Calculated properties

1. Cu₂GeSTe₂ in Imm2, No. 44: PET-OMat-S (machine-learned potential) mean atomic volume 24 Å³ per atom
2. HfNi₄ in I4/m, No. 87: HSE06 E_form -0.2 eV per atom
3. Ti6InGe in P-6m2: HISS density of states within about 0.2 eV of the Fermi energy 0.434 states/eV per atom
4. ordered Ge₀.₅Sn₀.₅O₂ in P2₁/c, No. 14: WC theoretical energy gap 0.9 eV
5. HfTi₅Fe₄Ni₂ in I4/mmm, No. 139: r2SCAN+rVV10 density of states within about 0.4 eV of the Fermi energy 0.836 states/eV per atom, mixing enthalpy with respect to P4/mmm Hf₃Fe₂Ni and P4/mmm Ti₃Fe₂Ni 22.73 meV atom⁻¹
6. VNi₂Ag in P4/mmm, No. 123, cell parameters taken from VPd₂Ag: PET-OMat-S (machine-learned potential) lowest zone-centre optic mode frequency (negative when imaginary) 52.80 cm⁻¹
7. BN (boron nitride) in R3m, No. 160: r2SCAN (remark: without LO-TO splitting) maximum zone-center phonon frequency (no LO-TO splitting) 1277 cm⁻¹; vs lab value: BN (hexagonal, P63/mmc): highest zone-centre phonon = 1370 cm⁻¹ (Lorentz oscillator parameters from literature infrared data)
8. Ga₂B₄As₃Sb₃ in P3m1, No. 156, biaxial ε_∥ = +1%, (0001) plane: PET-OMat-S (machine-learned potential) lowest zone-centre optic mode frequency (negative when imaginary) 44.79 cm⁻¹
9. Mg2La2Ag3AuGa2 in C2: PBEsol Debye temperature from elastic constants 172.7 K
10. Ag₄SiGeTe₆ in Cm, No. 8: PBE0 mean atomic volume 31 Å³ per atom
11. Na₂SiSeO₆ in R3, No. 146, biaxial ε_∥ = +0.75%, (11-20) plane: PBEsol strain-induced change in total energy 0.743 meV atom⁻¹, mean in-plane stress σ_∥ (positive = tensile) 1.469 GPa
12. Mn₃PdC in Pm-3m, No. 221: r2SCAN (remark: not the ground state) mean atomic volume 13 Å³ per atom
13. PRhF₆ in R-3, No. 148: N12 magnetization M 0.2 μB per atom
14. chalcopyrite silver indium selenide, biaxial ε_∥ = +0.5%, (110) plane: PBEsol mean atomic volume 27 Å³ per atom; vs lab value: unstrained AgInSe2 (I-42d): volume = 27.00 Å³/atom (diffraction)
15. TaW₃ in P4/nmm, No. 129: PBEsol lowest zone-centre optic mode frequency (negative when imaginary) 66.90 cm⁻¹, ab-plane electron-phonon resistivity at 300 K 3.516 micro-ohm cm, phonon-limited resistivity along the c axis at 300 K 4.613 micro-ohm cm, dimensionless electron–phonon coupling λ_el-ph 0.138, mean free path l_e of conduction electrons at 300 K 32.08 nm
16. TaWSe3Te in P3m1: OFR2 density of states within about 0.2 eV of the Fermi energy 0.520 states/eV per atom
17. TiGeSi₂O₈ in Immm, No. 71: HSE06 (remark: doubtful: it includes the strain energy of another functional's geometry) mixing enthalpy with respect to Cmmm GeSiO₄ and Cmmm TiSiO₄ 24.57 meV atom⁻¹
18. CuHg₂InSe₄ in I-4, No. 82, biaxial ε_∥ = -0.5%, (001) plane: HISS mean atomic volume 26 Å³ per atom
19. BaSbO₃ in P-1, No. 2: r2SCAN (remark: doubtful) hole effective mass (harmonic mean over directions) 0.655 m_e
20. RbLiZrF₆ in P312, No. 149: PBEsol (remark: without LO-TO splitting) maximum zone-center phonon frequency (no LO-TO splitting) 568 cm⁻¹
21. Ga3ScO6 in R-3: r2SCAN lattice parameter a 8.519 Å, c lattice constant 10.03 Å, calculated density 5.533 g/cm3, mean nearest-neighbour distance 1.931 Å, average bond length from Sc to its 6 closest atoms 2.060 Å
22. W₂CuGa in Pmmm, No. 47: PBEsol lowest zone-centre optic mode frequency (negative when imaginary) -52.91 cm⁻¹
23. Co₂Pt₂IrAl in P4mm, No. 99: MACE-MPA-0 (machine-learned potential) lowest zone-centre optic mode frequency (negative when imaginary) 69.89 cm⁻¹
24. SrHN in Cmcm, No. 63: PET-MAD-S 1.6 (machine-learned potential) (remark: without LO-TO splitting) maximum zone-center phonon frequency (no LO-TO splitting) 3222 cm⁻¹